Computed values

Compound & Space group & Theory & Remark & V/N [A^3/atom] & measured \\
\hline
triclinic B4Be4Na2O11 & P1 & optB88-vdW & - & 10 & - \\
iridarsenite (As2Ir) & P21/c & DFT-PBE & - & 18 & volume = 17.34 Å³/atom (diffraction) \\
orthorhombic CuMg2 & Fddd & r²SCANh & - & 18 & volume = 18.22 Å³/atom (diffraction) \\
Tl2BiP2S7 & C2/c & revPBE & it relaxed far from the starting structure & 32 & volume = 25.30 Å³/atom (175 K, diffraction) \\
sillenite Bi12GeO20 & - & r²SCAN+rVV10 & - & 16 & volume = 15.82 Å³/atom (diffraction) \\
β-AgI & P63mc & rVV10 & - & 36 & volume = 34.03 Å³/atom (diffraction) \\
cubic HPd & Fm-3m & r²SCAN+D3 & - & 8 & volume = 8.12 Å³/atom (diffraction) \\
monazite NdO4P & - & DFT (r2SCAN) & - & 12 & volume = 12.14 Å³/atom (diffraction) \\
Na3Sn2ClF6 & R-3c & DFT-PBEsol & - & 17 & - \\
tetragonal spinel LiNbO4Zn & P4322 & DFT-PBE & - & 11 & volume = 11.09 Å³/atom (diffraction) \\
orthorhombic Ru2Si3 & - & OFR2 & - & 14 & volume = 13.45 Å³/atom (diffraction) \\
rhombohedral H3InO3 & R-3 & DFT-PBE & - & 9 & - \\
monoclinic O11Pr2Te4 & C2/c & SCAN & - & 16 & volume = 14.89 Å³/atom (diffraction) \\
L12 NbRh3 & - & r²SCAN-L & - & 15 & volume = 14.43 Å³/atom (diffraction) \\
Magnéli phase O7V4 & - & r²SCAN+U & - & 10 & volume = 10.04 Å³/atom (diffraction) \\
Nd2Ti2O7 & P21 & r²SCAN+rVV10 & - & 12 & volume = 12.25 Å³/atom (diffraction) \\